Calculated properties

[PBE+U] CoMnRb2F6 [No. 123]: lattice constant a = 4.254 Å, lattice constant c = 8.475 Å
[DFT (PBE)] Tm12La3Co2Cu [P-62m]: lattice constant a = 12.68 Å, lattice constant c = 3.634 Å
[PBE+D3(BJ)] PtZrSe4 [No. 164]: lattice constant a = 3.729 Å, lattice constant c = 11.08 Å, density = 7.492 g/cm³, mean distance to the nearest neighbour = 2.602 Å, shortest distance from Pt to its first shell of neighbours = 2.515 Å, longest distance from Pt to its first shell of neighbours = 2.515 Å
[r2SCAN meta-GGA] ordered W0.6Mo0.4N [No. 8], -1% biaxial strain in the (100) plane: lattice constant a = 7.630 Å, lattice constant b = 2.830 Å, lattice constant c = 9.858 Å, density = 13.44 g/cm³, mean distance to the nearest neighbour = 2.138 Å, shortest distance from N to its first shell of neighbours = 2.117 Å
[PBE+D3(BJ)] LiOH [No. 129]: lattice constant a = 3.506 Å, lattice constant c = 4.064 Å, density = 1.592 g/cm³, mean distance to the nearest neighbour = 1.295 Å, shortest distance from H to its first shell of neighbours = 0.970 Å, longest distance from H to its first shell of neighbours = 0.970 Å; vs experiment: a = 3.553, c = 4.348 Å (298 K, X-ray powder diffraction), density 1430 kg/m³
[DFT (PBE)] BiNaRb2Cl6 [No. 123]: lattice constant a = 5.462 Å, lattice constant c = 11.41 Å, density = 3.003 g/cm³, mean distance to the nearest neighbour = 2.848 Å, shortest distance from Cl to its first shell of neighbours = 2.673 Å, longest distance from Cl to its first shell of neighbours = 2.731 Å
[DFT-LDA] ordered Hf0.5Zr0.5O2 [No. 7], +1% biaxial strain in the (100) plane: lattice constant a = 5.025 Å, lattice constant b = 5.211 Å, lattice constant c = 5.273 Å, density = 8.139 g/cm³, mean distance to the nearest neighbour = 2.067 Å, shortest distance from O to its first shell of neighbours = 2.030 Å
[DFT (PBE)] AlGa5N4P2 [No. 8]: lattice constant a = 12.73 Å, lattice constant b = 3.423 Å, lattice constant c = 8.170 Å, density = 4.790 g/cm³, mean distance to the nearest neighbour = 2.032 Å, β of the conventional cell = 106.0 °
[DFT (PBE)] NiCo2Si6 [No. 139], +0.8% biaxial strain in the (110) plane: lattice constant a = 3.805 Å, lattice constant c = 16.28 Å, density = 4.862 g/cm³, mean distance to the nearest neighbour = 2.323 Å, shortest distance from Co to its first shell of neighbours = 2.311 Å, longest distance from Co to its first shell of neighbours = 2.344 Å
[r2SCAN meta-GGA] VWZr2O8 [No. 65], -0.5% biaxial strain in the (001) plane: lattice constant a = 6.687 Å, lattice constant b = 6.763 Å, lattice constant c = 6.350 Å, density = 6.306 g/cm³, mean distance to the nearest neighbour = 1.973 Å, shortest distance from V to its first shell of neighbours = 2.023 Å
[r2SCAN meta-GGA] NiCo3RuSi10 [No. 8], at 12 GPa: lattice constant a = 12.38 Å, lattice constant b = 3.694 Å, lattice constant c = 9.180 Å, density = 5.542 g/cm³, mean distance to the nearest neighbour = 2.262 Å
[DFT (PBEsol)] Pt5NiSi3 [Amm2], -1% biaxial strain in the (001) plane: lattice constant a = 3.450 Å, lattice constant b = 11.15 Å, lattice constant c = 6.496 Å, density = 14.86 g/cm³, mean distance to the nearest neighbour = 2.396 Å, shortest distance from Si to its first shell of neighbours = 2.333 Å
[DFT (PBEsol)] AlAgAuLi [No. 216]: lattice constant a = 6.289 Å, density = 9.047 g/cm³, mean distance to the nearest neighbour = 2.723 Å
[rVV10] FeVP2S6 [No. 5], +1% biaxial strain in the (001) plane: lattice constant a = 5.906 Å, lattice constant b = 10.57 Å, lattice constant c = 6.618 Å, density = 3.032 g/cm³, mean distance to the nearest neighbour = 2.149 Å, shortest distance from S to its first shell of neighbours = 2.054 Å
[DFT (PBE)] Pt6GeSi2 [No. 189], +1% biaxial strain in the (0001) plane: lattice constant a = 6.735 Å, lattice constant c = 3.507 Å, density = 15.66 g/cm³, mean distance to the nearest neighbour = 2.458 Å, shortest distance from Si to its first shell of neighbours = 2.389 Å, longest distance from Si to its first shell of neighbours = 2.389 Å
[DFT (PBE)] rock salt ScN [No. 225]: lattice constant a = 4.518 Å, density = 4.246 g/cm³, mean distance to the nearest neighbour = 2.259 Å; vs experiment: a = 4.501 Å (rock-salt, relaxed), density 4.21 g/cm³ (B1)
[r2SCAN meta-GGA] Zn2Cd3S3Se2 [No. 8], +1.5% uniaxial strain along [001]: lattice constant a = 13.44 Å, lattice constant b = 4.055 Å, lattice constant c = 10.21 Å, density = 4.936 g/cm³, mean distance to the nearest neighbour = 2.452 Å, shortest distance from Se to its first shell of neighbours = 2.466 Å
[DFT (PBE)] MoW2O9 [No. 123], at 5 GPa: lattice constant a = 3.803 Å, lattice constant c = 11.41 Å, density = 6.117 g/cm³, mean distance to the nearest neighbour = 1.900 Å, shortest distance from O to its first shell of neighbours = 1.894 Å, longest distance from O to its first shell of neighbours = 1.906 Å
[DFT (PBE)] TiReSi [P-62m], +2% uniaxial strain along [0001]: lattice constant a = 6.778 Å, lattice constant c = 3.308 Å, density = 9.922 g/cm³, mean distance to the nearest neighbour = 2.522 Å, shortest distance from Ti to its first shell of neighbours = 2.643 Å, longest distance from Ti to its first shell of neighbours = 2.921 Å; vs experiment: unstrained TiReSi (P-62m): a = 6.787, c = 3.223 Å
[rVV10] ScGe2SbTe5 [P3m1], -1.6% biaxial strain in the (0001) plane: lattice constant a = 4.216 Å, lattice constant c = 17.51 Å, density = 5.855 g/cm³, mean distance to the nearest neighbour = 2.946 Å, shortest distance from Te to its first shell of neighbours = 2.909 Å, longest distance from Te to its first shell of neighbours = 3.161 Å
[r2SCAN meta-GGA] W2TaCN2 [No. 156], at 2 GPa: lattice constant a = 3.077 Å, lattice constant c = 18.20 Å, density = 13.10 g/cm³, mean distance to the nearest neighbour = 1.963 Å, mean distance from the Ta site to its 4 nearest neighbours = 2.059 Å
[DFT (PBEsol)] TiSi6C7 [R3m], -0.75% uniaxial strain along [0001]: lattice constant a = 3.107 Å, lattice constant c = 53.43 Å, density = 3.351 g/cm³, mean distance to the nearest neighbour = 1.890 Å, shortest distance from C to its first shell of neighbours = 1.869 Å, longest distance from C to its first shell of neighbours = 2.042 Å
[DFT (PBE)] TiCaO2Se [No. 156]: lattice constant a = 3.630 Å, lattice constant c = 6.634 Å, density = 4.363 g/cm³, mean distance to the nearest neighbour = 2.164 Å
[DFT (PBEsol)] Mn2LaKO6 [No. 123], spins ferromagnetic: lattice constant a = 3.785 Å, lattice constant c = 7.628 Å, density = 5.831 g/cm³, mean distance to the nearest neighbour = 2.037 Å
[DFT (PBE)] SnAlPr [No. 109], +1.5% biaxial strain in the (001) plane: lattice constant a = 4.527 Å, lattice constant c = 15.83 Å, density = 5.867 g/cm³, mean distance to the nearest neighbour = 2.896 Å, shortest distance from Al to its first shell of neighbours = 2.616 Å, longest distance from Al to its first shell of neighbours = 2.632 Å
[rev-vdW-DF2] Ga3InN3Sb [No. 156], -1% biaxial strain in the (0001) plane: lattice constant a = 3.170 Å, lattice constant c = 14.44 Å, density = 6.445 g/cm³, mean distance to the nearest neighbour = 2.079 Å, shortest distance from In to its first shell of neighbours = 2.243 Å, longest distance from In to its first shell of neighbours = 2.243 Å
[r²SCAN+D3(BJ)] ZrCl4 [No. 13]: lattice constant a = 6.311 Å, lattice constant b = 7.352 Å, lattice constant c = 6.220 Å, density = 2.837 g/cm³, mean distance to the nearest neighbour = 2.393 Å, β of the conventional cell = 109.1 °; vs experiment: a = 6.361, b = 7.407, c = 6.256 Å (X-ray diffraction, on the paper's own axes), density 2.8 g/cm³ (monoclinic)
[DFT (PBEsol)] ordered Sr0.5Ca0.5F2 [No. 166]: lattice constant a = 3.961 Å, lattice constant c = 19.32 Å, density = 3.866 g/cm³, mean distance to the nearest neighbour = 2.375 Å, shortest distance from Ca to its first shell of neighbours = 2.332 Å, longest distance from Ca to its first shell of neighbours = 2.400 Å
[r2SCAN meta-GGA] SnCdGe2O7 [No. 5], -1.6% biaxial strain in the (001) plane: lattice constant a = 6.802 Å, lattice constant b = 8.531 Å, lattice constant c = 4.936 Å, density = 5.778 g/cm³, mean distance to the nearest neighbour = 1.814 Å, shortest distance from Sn to its first shell of neighbours = 2.037 Å
[DFT (PBEsol)] ordered In0.75Ga0.25P [No. 47], at 4.5 GPa: lattice constant a = 3.726 Å, lattice constant b = 3.751 Å, lattice constant c = 10.65 Å, density = 6.005 g/cm³, mean distance to the nearest neighbour = 2.664 Å, shortest distance from P to its first shell of neighbours = 2.571 Å
[DFT (PBEsol)] C54 TiSi2, at 3 GPa: lattice constant a = 4.731 Å, lattice constant b = 8.121 Å, lattice constant c = 8.454 Å, density = 4.255 g/cm³, mean distance to the nearest neighbour = 2.509 Å, shortest distance from Si to its first shell of neighbours = 2.503 Å; vs experiment: TiSi2 (Fddd): a = 4.8, b = 8.268, c = 8.552 Å (diffraction, on the paper's own axes); TiSi2 (Fddd) at ambient pressure: density 4 g/cm³ (300 K)
[DFT (PBEsol)] FeMnAs [No. 129], +1% biaxial strain in the (001) plane: lattice constant a = 3.693 Å, lattice constant c = 5.731 Å, density = 7.888 g/cm³, mean distance to the nearest neighbour = 2.371 Å, shortest distance from Fe to its first shell of neighbours = 2.342 Å, longest distance from Fe to its first shell of neighbours = 2.623 Å; vs experiment: unstrained FeMnAs (P4/nmm): a = 3.743, c = 5.995 Å (diffraction)